DFT results

SevenNet-0 (machine-learned potential) gives Sn2PtPd5 (I4/mmm, #139) a volume per atom of 17 Å³ per atom. r2SCAN predicts that Co4Ir3Ni (C222, #21) has a volume per atom of 12 Å³ per atom. SevenNet-0 (machine-learned potential) predicts that Al3PtY3Si2 (P-62m, #189) has a volume per atom of 20 Å³ per atom. PET-MAD-S 1.6 (machine-learned potential) predicts that Nb4Zr4SiGe3 (I4mm, #107) has a volume per atom of 19 Å³ per atom. r2SCAN+rVV10 gives Pd5ZnTa4 (Cmmm, #65) a volume per atom of 16 Å³ per atom. GFN1-xTB (tight binding) predicts that GeSi2 (Imma, #74) (+1% uniaxial deformation along [010]) has a volume per atom of 23 Å³ per atom. PBEsol predicts that B2CS (I-42d, #122) has a volume per atom of 9 Å³ per atom. In experiments on unstrained Ge (Fd-3m), the volume is 22.63 Å³/atom (diffraction). PET-OMat-S (machine-learned potential) gives lonsdaleite germanium ((0001)-plane biaxial strain: +2.4%) a volume per atom of 25 Å³ per atom. PBEsol+D3 predicts that BaSrAl4S4Se4 (C222) (at 4 GPa) has a volume per atom of 23 Å³ per atom. PBEsol gives Ga2AlCo2Ir (I4mm, #107) a volume per atom of 12 Å³ per atom. PBEsol gives RaSnF6 (R-3) (at 12 GPa) a volume per atom of 13 Å³ per atom. PBEsol predicts that TiSi3C4 (P3m1, #156) has a volume per atom of 11 Å³ per atom. In the lab, LiBF4 (P3121) shows a volume of 12.67 Å³/atom (200 K, diffraction). PBEsol predicts that lithium tetrafluoroborate (Cmcm, #63) has a volume per atom of 11 Å³ per atom. SevenNet-l3i5 (machine-learned potential) predicts that K6F4BrCl (C2/m, #12) has a volume per atom of 26 Å³ per atom. MS2 gives LiYTe2 (P3m1) a volume per atom of 31 Å³ per atom. r2SCAN+rVV10+SOC predicts that NaLuO2 (P63/mmc) has a volume per atom of 13 Å³ per atom.